{"formula": "Mn3FeNiSi5", "sg": "P212121", "xc": "r²SCAN", "cell volume per atom [Å^3/atom]": 11}
{"formula": "TaFeSr2O6", "sg": "P21/c, monoclinic", "experimental value": "volume = 12.57 Å³/atom (diffraction)", "xc": "r2SCAN+U", "cell volume per atom [Å^3/atom]": 13}
{"formula": "TaZn", "sg": "Pnma", "xc": "r²SCAN", "cell volume per atom [Å^3/atom]": 16}
{"formula": "HfSi3", "sg": "Pmma, orthorhombic", "xc": "r²SCAN", "cell volume per atom [Å^3/atom]": 17}
{"formula": "ZrMnGeN3", "sg": "P-1, triclinic", "xc": "r²SCAN", "cell volume per atom [Å^3/atom]": 13}
{"formula": "Ag5H2F12", "sg": "P21/c", "xc": "r²SCAN", "cell volume per atom [Å^3/atom]": 13}
{"formula": "VTiO4", "sg": "Cm, monoclinic", "xc": "HSE06", "cell volume per atom [Å^3/atom]": 11}
{"formula": "lithium iron nitride", "sg": "Pmna, orthorhombic", "xc": "r²SCAN", "cell volume per atom [Å^3/atom]": 9}
{"formula": "WNb2O5I6", "sg": "C2, monoclinic", "xc": "r2SCAN+D4", "cell volume per atom [Å^3/atom]": 27}
{"formula": "ZrCa2O4", "sg": "Pbam, orthorhombic", "xc": "r²SCAN", "cell volume per atom [Å^3/atom]": 13}
{"formula": "InSc3LaN5", "sg": "P-3, trigonal", "xc": "r²SCAN", "cell volume per atom [Å^3/atom]": 14}
{"formula": "MnNb15O11", "sg": "P4/mmm", "xc": "GGA-PBEsol", "cell volume per atom [Å^3/atom]": 13}